Computed values

Within PBEsol, tetragonal lanthanum oxytelluride [I4/mmm] (+2.25% strain applied along the [110] axis) is found to have an atomic volume of 21.8 Å³/atom. Measurements on unstrained La2O2Te (I4/mmm) find a volume of 22.13 Å³/atom (diffraction).